We ran r2SCAN+D3(BJ) on tetragonal YBaF5 (P4/mmm) (remark: without LO-TO splitting) and found that its highest zone-center phonon is 441 cm⁻¹.
When Hf3MoRu2 (P4/mmm) is calculated with HSE (remark: without LO-TO splitting), the highest zone-center phonon is 228 cm⁻¹.
We ran r²SCAN on orthorhombic Pd2Pt (Cmcm) (keeping the PtNi2 lattice) (remark: without LO-TO splitting) and found that its highest zone-center phonon is 330 cm⁻¹.
When tetragonal Co4GeSi (P4/mmm) (keeping the Pt4GeSi lattice) is calculated with r²SCAN (remark: doubtful; without LO-TO splitting), the highest zone-center phonon is 331 cm⁻¹.
When Ga4BiSb3 (I4mm) is calculated with rVV10 (remark: without LO-TO splitting), the highest zone-center phonon is 173 cm⁻¹.
When cubic Mo7Ge (Pm-3) is calculated with GGA-PBEsol (remark: without LO-TO splitting), the highest zone-center phonon is 259 cm⁻¹.
We ran r²SCAN on trigonal SnSi5C6 (P3m1) (remark: without LO-TO splitting) and found that its highest zone-center phonon is 945 cm⁻¹.
When rhombohedral Rb2ZrCl6 (rubidium hexachlorozirconate) (R-3) is calculated with vdW-DF-cx (remark: without LO-TO splitting), the highest zone-center phonon is 328 cm⁻¹.
We ran r²SCAN on rhombohedral Pb4GeSe2Te3 (R3m) (remark: without LO-TO splitting) and found that its highest zone-center phonon is 149 cm⁻¹.
We ran HSE on GeSiCSn (Cc) (remark: without LO-TO splitting) and found that its highest zone-center phonon is 749 cm⁻¹.
When Mg2TiO4 (P-3m1) is calculated with GGA-PBEsol (remark: without LO-TO splitting), the highest zone-center phonon is 757 cm⁻¹. As measured, Mg2TiO4 (alloy, Fd-3m) has a highest zone-centre phonon of 728 cm⁻¹ (Raman spectroscopy).
When HfPd2In (Fm-3m) is calculated with GGA-PBEsol (remark: without LO-TO splitting), the highest zone-center phonon is 156 cm⁻¹.